Simulation summary

According to PET-OMAD-S (machine-learned potential), zinc blende SiGe has a volume of 21.2 Å³ per atom.
At the WC level, double perovskite ReBa$_{2}$NaO$_{6}$ shows a volume of 14.1 Å³ per atom. Experiment gives it a volume of 14.18 Å³/atom (diffraction).
At the PET-MAD-S 1.6 (machine-learned potential) level, the W-Mo compound WMo$_{3}$ in Immm, orthorhombic shows a volume of 15.9 Å³ per atom.
At the PET-OMAD-S (machine-learned potential) level, Si$_{2}$CGe in P3m1, trigonal shows a volume of 15.0 Å³ per atom.
According to PET-OMat-S+D3(BJ) (machine-learned potential), Sb$_{2}$Se$_{3}$ in Pnma, orthorhombic has a volume of 26.4 Å³ per atom. In the lab, it shows a volume of 27.09 Å³/atom (diffraction).
At the rev-vdW-DF2 level, Si$_{3}$H in P$\bar{3}$m1, trigonal shows a volume of 18.2 Å³ per atom.
According to PET-OMAD-S (machine-learned potential), In$_{2}$AlGaP$_{4}$ (indium aluminum gallium phosphide) in Pm, monoclinic has a volume of 22.7 Å³ per atom.
According to DFT-PBEsol, HfSiO$_{4}$ in P2$_{1}$, monoclinic has a volume of 20.8 Å³ per atom. Experiment gives HfSiO4 (I41/amd) a volume of 10.73 Å³/atom (diffraction).
According to DFT-r2SCAN, CsKNaAlH6 in F-43m has a volume of 14.5 Å³ per atom.
According to SevenNet-l3i5 (machine-learned potential), HfSnO$_{4}$ (hafnium tin oxide) in Cmmm, orthorhombic has a volume of 12.7 Å³ per atom.
At the PBE+D3(BJ) level, BiSbTe$_{3}$ in R3m, rhombohedral shows a volume of 32.3 Å³ per atom.
According to optB88-vdW, Mo$_{3}$WSe$_{6}$Te$_{2}$ in Pm, monoclinic has a volume of 23.0 Å³ per atom.
According to DFT-PBEsol, Zr$_{3}$MoC$_{4}$ (zirconium molybdenum carbide) in C2/m, monoclinic has a volume of 11.9 Å³ per atom.
At the Stillinger-Weber (force field) level, Zn$_{4}$SeTe$_{3}$ in Cm, monoclinic shows a volume of 26.9 Å³ per atom.
According to DFT (LDA), Si$_{3}$CGe$_{2}$ in I$\bar{4}$m2, tetragonal has a volume of 16.7 Å³ per atom.
According to MACE-MPA-0 (machine-learned potential), YTaO$_{4}$ (yttrium tantalum oxide) in P2$_{1}$, monoclinic has a volume of 12.3 Å³ per atom. As measured, YTaO4 (P2/c) has a volume of 12.22 Å³/atom (diffraction).
At the DFT-PBEsol level, ScAlN2 in P4/mmm shows a volume of 9.9 Å³ per atom.
According to MACE-MPA-0 (machine-learned potential), MnP-type CrP in Pnma, orthorhombic has a volume of 12.2 Å³ per atom. When CrP (Pnma) is measured, the volume is 12.47 Å³/atom (diffraction).
According to DFT-PBE, Si$_{4}$GeC$_{3}$ in P$\bar{4}$3m, cubic has a volume of 12.9 Å³ per atom.
According to revTPSS, PdPtGe (palladium platinum germanide) in Pm, monoclinic has a volume of 15.0 Å³ per atom.
At the MACE-MPA-0 (machine-learned potential) level, HfTiO$_{4}$ (hafnium titanium oxide) in Pmn2$_{1}$, orthorhombic shows a volume of 19.2 Å³ per atom.
According to DFT-PBEsol, CsRbH2 in P4/mmm has a volume of 28.7 Å³ per atom.
According to PET-OMat-S (machine-learned potential), beta-FeB has a volume of 8.0 Å³ per atom. When it is measured, the volume is 8.23 Å³/atom (300 K, diffraction).
According to PET-MAD-S 1.6 (machine-learned potential), InAl$_{2}$N$_{3}$ (indium aluminum nitride) in Cm, monoclinic has a volume of 11.9 Å³ per atom.